crystal  space group  case  theory  remark  result  lab value
trigonal ordered Si0.5Ge0.25Sn0.25  P3m1  Mg substitutional on Sn (Mg_Sn), 11.1% Mg  r2SCAN  -  lattice parameter a 4.039 angstrom; c lattice constant 6.809 angstrom; average nearest-neighbor distance at the 4-coordinate dopant site 2.566 angstrom; relative change in volume per atom -0.496 %  -
Al2Cu  Cmcm  -  PBEsol  -  DOS near E_F (about ±0.2 eV) 0.353 states/eV per atom  -
ordered GeS0.25Se0.75  -  free-standing 2D crystal  PBE  -  conduction band minimum below the vacuum level 3.3 eV  -
(010)-oriented orthorhombic InGa2As3 surface  Imm2  6.2 Å film  r2SCAN  -  conduction band minimum below the vacuum level 4.8 eV  -
tetragonal scheelite BiVO4  -  Cl substitutional on O (Cl_O), 12.5% Cl  r2SCAN  -  lattice parameter a 5.429 angstrom; c lattice constant 12.10 angstrom  -
HfTa4C5  C2/m  (100) surface, 9.1 Å film  PBEsol  -  mean nearest-neighbour distance 2.104 angstrom; film thickness t from the outermost nuclear positions 7.940 angstrom; minimum distance between any two atoms 2.007 angstrom  -
Sr2Cu2SiGe  Pmm2  neutral Ge vacancy, 24-atom cell  PBEsol  -  average outward movement of the atoms coordinating the defect site 0.181 angstrom; displacement d_max of the most displaced host atom 0.185 angstrom  -
cubic LiCoSc2  Fm-3m  neutral antisite Li on the Sc sublattice (Li_Sc), 32-atom cell  PBEsol  -  DOS near E_F (about ±0.4 eV) 0.687 states/eV per atom  -
(010)-oriented orthorhombic Mo3Al surface  Immm  4.4 Å film  r2SCAN+rVV10  -  DOS near E_F (about ±0.2 eV) 1.086 states/eV per atom  -
Pb2SSe  P4/mmm  (110) surface, 6.0 Å film  TPSS  doubtful: it includes the strain energy of another functional's geometry  E_surf 0.1 J/m^2  -
B1 LiCl  -  -  LDA  -  V/N 16 Å3/atom  volume = 17.00 Å³/atom (diffraction)
monoclinic InGaAl8P10  Pm  -  GFN1-xTB (tight binding)  -  v_L (polycrystal) 6.479 km s⁻¹; speed of sound (shear waves, polycrystal) 3.451 km s⁻¹; θ_D^el 409.0 K  -
trigonal HfZrTiSe6  P3m1  Sc substitutional on Hf (Sc_Hf), 1 in 4  PBE+D3(BJ)  -  energy of substitution -0.1 eV  -
(010)-oriented monoclinic MgSnO2 surface  P21/m  7.1 Å film  MACE-MPA-0 (machine-learned potential)  -  E_surf 0.6 J/m^2  -
(0001)-oriented hexagonal NbSi2 surface  -  6.6 Å film  RPBE  -  workfunction 4.0 eV  NbSi2 (P6222): work function = 4.19 eV (298 K)
tetragonal Ni3Fe  P4/mmm  under +2.4% of biaxial strain in the (001) plane  PBEsol  -  DOS near E_F (about ±0.4 eV) 0.887 states/eV per atom; spin polarization near the Fermi level -58.75 %; largest on-site spin moment 2.861 Bohr magnetons  unstrained Ni3Fe (Pm-3m): ordered moment = 2.97 μB (for Fe, neutron diffraction)
MgSO4  Cmcm  neutral Mg-on-S antisite, 36-atom cell  r2SCAN  doubtful: the run may have ended in a false, metastable or unconverged electronic or spin state  total spin magnetic moment of the cell 4 Bohr magnetons  -
(010)-oriented C54 TiSi2 surface  -  8.1 Å film  LDA  -  DOS near E_F (about ±0.2 eV) 0.539 states/eV per atom  -
Al4As3PO16  I-4  -  PBEsol  -  V/N 16 Å3/atom  -
monoclinic Sr2HfRuO6  C2/m  N substitutional on O (N_O) (5-fold site), 8.33% N  PBEsol  -  DOS near E_F (about ±0.4 eV) 0.394 states/eV per atom; spin polarization near the Fermi level -19.15 %; total spin magnetic moment of the cell 2.073 Bohr magnetons; largest on-site spin moment 1.313 Bohr magnetons  -
WP  I41md  (110) surface, 3.4 Å film  PBEsol  -  workfunction 4.6 eV  -
rhombohedral NbSSe  R3m  free-standing 2D crystal, 2 layers  PBE+D3(BJ)  doubtful  workfunction 5.6 eV  -
Co  Fm-3m  (111) surface, 4.1 Å film  EAM (force field)  -  E_surf 3.1 J/m^2  Co (Fm-3m): mean surface energy = 2.282 J/m² (high temperature, near melting point)
AlGaAs2  Cm  -  WC  -  electron effective mass m* 0.07 m_e  -